Computed values

Q: What does vdW-DF-cx give for Sr₂TlInCl₆ (space group No. 146)?
A: The electron effective mass m* is 0.99 m0.

Task: estimate the HSE06 result for Ba₂Sr₂Ti₂Te₇Se (space group No. 1).
Answer: density ρ 4.937 g/cm³, mean nearest-neighbour distance 2.775 angstrom, a 7.541 angstrom, b 7.549 angstrom, unit cell dimension c 9.429 angstrom and mean shortest distance from Se to any other atom 2.361 angstrom

Task: estimate the HSE06 result for Sn₂Cd₃STe₄ (space group No. 160).
Answer: calculated bandgap 0.66 eV

Q: What does r²SCAN+D4 give for RbMgTlF₄ (space group No. 107)?
A: The average volume per atom is 16.2 Å^3/atom.

Q: What does PBEsol give for Heusler TiNi₂Ga?
A: The B_0 is 186 GPa.

Task: estimate the SCAN result for InGaPBi (space group No. 17) (remark: doubtful: it includes the strain energy of another functional's geometry).
Answer: formation energy -0.10 eV/atom

Q: What does TPSS give for Ca4CdCuO6 (space group C2/m)?
A: The max. atomic spin moment m_s is 0.502 μ_B.

Q: What does r²SCAN+SOC give for AuSn₂Sb (space group No. 160)?
A: The density of states N(E) averaged over approximately E_F ± 0.2 eV is 0.497 states/eV per atom and the average Fermi velocity is 8.416 10⁵ m/s.

Q: What does LDA give for Nb₂VCN₂ (space group No. 8) (remark: doubtful: it includes the strain energy of another functional's geometry)?
A: The formation energy is -1.11 eV/atom.

Q: What does PET-OMAD-S (machine-learned potential) give for scheelite-type lutetium orthovanadate?
A: The average volume per atom is 11.3 Å^3/atom.
In experiments on LuVO4 (I41/amd), the volume is 12.80 Å³/atom (298 K, diffraction).

Task: estimate the r2SCAN result for RaSnF₆ (space group No. 148) (at 12 GPa).
Answer: a 7.103 angstrom, unit cell dimension c 7.135 angstrom, density ρ 7.330 g/cm³, mean nearest-neighbour distance 2.050 angstrom, minimum first-shell distance around Ra 2.708 angstrom and longest Ra–X distance (X = first-shell neighbor) 2.820 angstrom

Q: What does r2SCAN give for Nb₂Ti₂CN₃ (space group No. 10)?
A: The electrical resistivity at 300 K is 39.0 μΩ·cm.